Q: What does a fit to the RPA's screening (on r2SCAN's bands) give for bismuth titanate (Bi4Ti3O12) (R-3)?
A: The range-separation parameter μ is 1.40 Å⁻¹.

Q: What does HSE06 give for KTb2AgSe4 (Cmcm) (remark: 4f levels left out)?
A: The computed lowest direct bandgap is 2.09 eV and the bandgap calculated with spin–orbit coupling (SOC) is 1.83 eV.

Q: What does r²SCAN give for lead pyrotantalate (Pb2Ta2O7) (Cmc21) (temperature: 300)?
A: The lattice thermal conductivity κL in the c direction at room temperature from the phonon BTE with the r2SCAN functional is 1.40 W/mK.

Q: What does a fit to the RPA's screening (on r2SCAN's bands) give for Zn3Ga2Te4 (Pmm2)?
A: The range-separation parameter μ is 1.15 Å⁻¹.

In the lab, CuP2 (P21/c) shows a thermal conductivity of 4.66 W/(m K) (single crystal, in the basal plane, 300 K, less the electrons' part, steady-state comparative method).
Task: estimate the Boltzmann equation in the hybrid HSE06 result for copper diphosphide (CuP2) (P21/c) (temperature: 300).
Answer: orientation-averaged phonon thermal conductivity at room temperature calculated with the HSE06 hybrid functional 3.3 W/mK, smallest principal value of the HSE06 BTE lattice thermal conductivity tensor at room temperature 2.80 W/mK, κL,max/κL,min at room temperature (HSE06, BTE) 1.42, HSE06 average phonon linewidth-to-frequency ratio at room temperature 2.7 % and coherence fraction κC/κL at room temperature (HSE06, BTE) 5.00 %

Task: estimate the r²SCAN result for the (010) surface of Ag2AsS3 (Cm).
Answer: surface energy σ 0.18 J/m2

Experiment gives Ag3SbS3 (P21/c) a density of 5.94 g/cm³ (pyrostilpnite).
Task: estimate the r2SCAN+rVV10 result for silver thioantimonite (Ag3SbS3) (P21/c).
Answer: density 6.01 g cm⁻³, formation energy with respect to competing phases -12 meV/atom and cohesion energy 3.29 eV atom⁻¹

Q: What does Boltzmann equation in r2SCAN+rVV10, with Cs's mass set to 300 give for CsBaP (Pnma) (temperature: 300, mass of: Cs, mass: 300.0)?
A: The average lattice thermal conductivity at room temperature (BTE, r2SCAN) with the atomic mass of one element changed is 1.17 W/mK, the largest principal value of the r2SCAN BTE lattice thermal conductivity tensor at room temperature with the mass of one element artificially altered is 1.36 W/mK, the lattice thermal conductivity along the least conductive direction at room temperature (BTE, r2SCAN, one element's atomic mass modified) is 0.96 W/mK, the κL,max/κL,min at room temperature (r²SCAN, BTE, mass of one element modified) is 1.42, the isotopically pure average lattice thermal conductivity at room temperature (r2SCAN, BTE, one element's mass changed) is 1.17 W/mK and the average frequency-normalised phonon broadening at room temperature from Boltzmann transport in r2SCAN with a modified mass for one element is 2.36 %.

Q: What does r²SCAN give for CuBTe2 (I-42d)?
A: The net magnetization is 0.00 μ_B/atom.

Task: estimate the r2SCAN+rVV10 result for a (001) slab of CdGa2SiAs4 (I-42m).
Answer: surface energy σ 0.95 J/m2

Q: What does Boltzmann transport at a constant relaxation time (r2SCAN's bands fitted to HSE06's, with spin-orbit coupling) give for K4CdGa12Sb6P4 (I-43m) (temperature: 300, bands: hse06, doping: 19)?
A: The Seebeck coefficient at room temperature and a hole concentration of 10¹⁹ cm⁻³ in the constant relaxation time approximation is 341 μV K⁻¹, the conductivity effective mass m*c for 10¹⁹ cm⁻³ p-type doping at room temperature is 0.80 m_e, the Fermi surface complexity factor at a hole concentration of 10¹⁹ cm⁻³ and 300 K is 2.3, the p-type power factor maximised over carrier concentration at room temperature for a 10 fs scattering time is 8.0 μW/(cm K²), the best-axis power factor S²σ at optimal hole doping at room temperature for a relaxation time of 10 fs is 8.0 μW/(cm K²) and the thermoelectric power factor (PF) anisotropy ratio, best/worst axis, with hole doping optimised for the best axis (T = 300 K) is 1.0.

Q: What does r2SCAN+rVV10 give for W5MoTe12 (P-62m) (temperature: 300)?
A: The lattice thermal conductivity κL in the c direction at room temperature from the phonon BTE with the r2SCAN functional is 2.12 W/mK.

Q: What does r2SCAN, from the Fermi surface give for Au2SnSb (Pmn21)?
A: The mean plasma frequency is 4.06 eV.

Q: What does perturbation theory (r2SCAN) give for zinc gallate spinel (temperature: 300, bands: hse06, carriers: electrons, doping: 19)?
A: The high-frequency dielectric constant used as input to AMSET is 3.8.

Q: What does r²SCAN give for a (211) slab of MgAg2Sn (Fm-3m)?
A: The surface energy σ is 0.48 J/m2.

Q: What does r²SCAN give for Zr2BeBC2 (R-3m)?
A: The enthalpy of formation is -0.78 eV atom⁻¹.